Compound & Symmetry & System & experiment & Functional & Calculated electronic band gap [eV] \\
\hline
Ca5MgTe5S & No. 8 & -1.5% (100) biaxial strain & - & GW (G0W0 from r2SCAN) & 3.05 \\
dry ice (CO2) & - & at 0.5 gigapascals & - & v2-sregTM & 6.87 \\
Sr2ScIn3O8 & No. 166 & using the Sr2In3GaO8 cell parameters & - & DFT-PBEsol & 2.16 \\
Ga4C2SSe & No. 82 & - & - & M06-SX & 2.35 \\
Rb2NiH4 & No. 139 & - & - & DD-r2SCANH & 4.67 \\
Au2GaPb2 & No. 36 & ε_[100] = -2.25%, uniaxial & - & DFT-PBEsol & 0.00 \\
Mo2SnS2Se4 & No. 156 & - & - & rVV10+SOC & 0.00 \\
C5H5ClIN & No. 11 & under uniaxial strain of -2.25% in the [001] direction, other dimensions fixed & - & r2SCANh & 3.04 \\
PbH4 & No. 15 & at 1 gigapascals & - & PBEsol+D3(BJ) & 3.91 \\
Hf2ZrSiO8 & No. 111 & - & - & DFT-r2SCAN & 4.38 \\
LaCr4Se8 & No. 166 & spin-polarized, FM & - & HSEsol & 0.00 \\
ScPdCu3Ni & No. 160 & +0.5% (0001) biaxial strain & - & PBEsol+DMFT & 0.00 \\
Ba2STe & P4/nmm & - & - & mBJ & 2.38 \\
La2ScAlO6 & No. 187 & - & - & SOGGA & 1.53 \\
Ti4Fe5Ga & P4/mmm & - & - & HSE12 & 0.00 \\
LaZr2Si & No. 63 & - & - & DFT-r2SCAN & 0.00 \\
Hf5CN4 & R-3m & - & - & DFT (LDA) & 0.00 \\
Nb3VO10 & No. 6 & - & - & DFT-HSE06 & 3.16 \\
In2AlP2As & P3m1 & -0.8% biaxial strain in the (0001) plane & - & DFT-PBEsol & 0.55 \\
Rb2LiInH6 & No. 225 & - & - & HSE12 & 2.36 \\
TaWV2S8 & Pmm2 & spins ferromagnetic & - & r2SCAN+D3(BJ) & 0.00 \\
Mn2FeIr2CoAl2 & P-4m2 & - & - & DFT-r2SCAN & 0.00 \\
Sr2AgTl & No. 11 & - & - & BEEF-vdW & 0.00 \\
MnCo2Ge & No. 225 & +1% (111) biaxial strain & unstrained MnCo2Ge (L21 Heusler, Fm-3m): band gap = 0 eV (metallic, no gap) & DFT-HSE06 & 0.00 \\
In8Ga3 & C2/m & on the lattice of In8Sn3 & - & optB88-vdW & 0.00 \\
Sc2PSe & No. 59 & - & - & optB86b-vdW & 0.00 \\
C8H10N2O6 & P1 & - & - & mBJ & 4.02 \\
RbAlSe2O8 & No. 164 & at 16 gigapascals & - & DFT-HSE06 & 5.67 \\
PdPtSi2 & No. 99 & ε_[100] = +1%, uniaxial & - & HSE03 & 0.00 \\
C10HgMn2O10 & No. 2 & at 4.5 gigapascals & - & sX-LDA & 3.21 \\
GdNiAl4Ge2 & R-3m & - & - & DFT-r2SCAN & 0.00 \\
Sn2NiF6 & No. 147 & spins antiparallel between neighbouring (10-11) planes & - & DFT-HSE06 & 4.74 \\